Simulation summary

1. lanthanum gold zinc silicide (La2AuZnSi2) [P-6m2]: HSE06 calculated band-gap energy 0.0 eV
2. BeCdSi2P4 [I-4]: DD-PBE0+SOC calculated band-gap energy 1.9 eV
3. SrPbCd2O2S2 [P3m1], using the SrPbZn2O2S2 cell parameters: HSE06 calculated band-gap energy 2.7 eV
4. lanthanum yttrium sulfide (LaYS3) [Cmcm]: r2SCAN calculated band-gap energy 1.2 eV; vs measured: LaYS3 (P21/m): band gap 2.0 eV (at an unstated temperature)
5. AlGeSe [R-3m]: HSE06+D3(BJ) calculated band-gap energy 1.4 eV
6. intermetallic V4FeMo3 [Fmmm]: OFR2 calculated band-gap energy 0.0 eV
7. intermetallic Ti3Sn [Pm-3n]: MS2 calculated band-gap energy 0.0 eV
8. cadmium zinc telluride (Cd3ZnTe4) [I-42m]: HSE06 calculated band-gap energy 1.6 eV